First-principles data

[DFT-PBE] Na7Mn2Sb5 (P21/m): largest local magnetic moment (spin contribution) = 3.510 μB
[r2SCAN+rVV10] HfVSe4 (No. 123): largest local magnetic moment (spin contribution) = 2.059 μB
[PBE+U] EuIn2IrSn2 (No. 63): largest local magnetic moment (spin contribution) = 6.740 μB
[HSEsol] VReTe4 (No. 187), at 3 GPa: largest local magnetic moment (spin contribution) = 1.713 μB
[DFT-PBE] Mg6CuS7 (No. 166): largest local magnetic moment (spin contribution) = 0.317 μB
[DFT (LDA)] Ag2CoAl (No. 225): largest local magnetic moment (spin contribution) = 0.531 μB
[DFT (LDA)] NiPS3 (C2/m): largest local magnetic moment (spin contribution) = 0.890 μB; vs lab value: ordered moment = 1.05 μB (monoclinic layered honeycomb, for Ni, quoted from earlier experiment)
[DFT-PBE] thulium orthovanadate (No. 141), +2% [110] uniaxial strain: largest local magnetic moment (spin contribution) = 1.852 μB, total energy per atom referenced to zero strain = 1.049 meV per atom, σ (uniaxial, tension positive) = 1.354 GPa